Computed values

compound, symmetry, case, experiment, method, remark, result
orthorhombic Fe5O8, No. 36, -, -, DFT (r2SCAN), -, atomic volume 10 A^3/atom
DyAlB4, Cmmm, (201) surface, -, DFT (r2SCAN), -, work function 4.0 eV
monoclinic La2BiTh2O3NTe, No. 6, -, -, hybrid DFT (HSE06), -, formation energy per atom -2.7 eV/atom
monoclinic BiVO3, No. 14, -, -, r2SCAN+U, -, total magnetic moment per atom 0.0 μB per atom
tetragonal magnesium germanium nitride, No. 92, -, "MgGeN2 (Pna21): band gap 4.28 eV (film, optical transmittance)", DFT (r2SCAN), -, calculated E_gap 3.1 eV
GaAlTe2, R3m, "temperature: 600, bands: hse06, carriers: electrons, doping: 19", -, "AMSET without the carriers' screening of phonons (r2SCAN's bands fitted to HSE06's, with spin-orbit coupling)", -, "Seebeck coefficient calculated with AMSET at 600 K and an electron concentration of 10¹⁹ cm⁻³ -330 uV/K; peak n-type thermoelectric power factor S²σ at 600 K from AMSET 26.0 μW/(cm K²); peak n-type thermoelectric power factor S²σ at 600 K along the most favorable axis, from AMSET 30.8 μW/(cm K²); thermoelectric power factor (PF) anisotropy ratio, best/worst axis, with electron doping optimised for the best axis (AMSET, T = 600 K) 2.2; peak n-type ZT at 600 K with an assumed lattice thermal conductivity 0.93"
hexagonal Mg2Ni3O8, No. 186, "temperature: 300, bands: hse06, doping: 19", -, "Boltzmann transport with scattering in proportion to the density of states (r2SCAN's bands fitted to HSE06's, with spin-orbit coupling)", -, Seebeck coefficient at 300 K and an electron concentration of 10¹⁹ cm⁻³ (scattering rate proportional to the DOS) -351 uV/K; Seebeck coefficient at 300 K and a hole concentration of 10¹⁹ cm⁻³ (scattering rate proportional to the DOS) 448 uV/K
tetragonal Mn2FeN3(112), No. 139, -, -, DFT (r2SCAN), -, surface energy σ 1.3 J/m^2
orthorhombic TlAg3In2S6(100), No. 21, -, -, r2SCAN+rVV10, perhaps lowered by a distortion, surface energy σ 0.5 J/m^2
tetragonal Ba2BiO4(112), No. 139, -, -, DFT (r2SCAN), -, work function 2.4 eV
tetragonal MgZn2NF3, No. 123, -, -, DFT (r2SCAN), -, total magnetic moment per atom 0.0 μB per atom
cubic Ba2CuBi, No. 225, "temperature: 300, bands: hse06, carriers: electrons, doping: 19", -, "AMSET without the carriers' screening of phonons (r2SCAN's bands fitted to HSE06's, with spin-orbit coupling)", -, "AMSET electron drift mobility at T = 300 K 459 cm²/(V s); AMSET-calculated n-type mobility at 300 K along the axis with the second-highest mobility 459 cm²/(V s); ratio of POP to total scattering rate for electrons in the pristine crystal at T = 300 K 95 %; electron POP scattering rate at 300 K (undoped crystal) 21.2 per ps; μ_e (n = 10¹⁹ cm⁻³, 300 K, AMSET) 373 cm²/(V s); electron conductivity σ_n at 300 K (10¹⁹ electrons/cm³, AMSET) 598 S/cm"
triclinic CsTl3Sn4S6(1-10), No. 2, -, -, r2SCAN+rVV10, -, surface energy σ 0.3 J/m^2
ZrMo4Ge3, I4/mcm, -, -, DFT (r2SCAN), -, shear elastic modulus 59 GPa; Young's modulus 161 GPa
hexagonal Ba6NiIn2, No. 189, "wavelength: 633, thickness: 10", -, DFT (PBEsol), -, CIE 1976 colour parameter b* -5; chroma in the L*a*b* color space 5; planar-surface α_s 41 %; daylight transmittance at a film thickness of 10 nm 32 %; hyperbolic window width ΔE 0.00 eV; polarised reflectance contrast ΔR at 633 nm 9 points
tetragonal HfBeGa2, No. 123, -, -, DFT (PBEsol), -, total magnetic moment per atom 0.0 μB per atom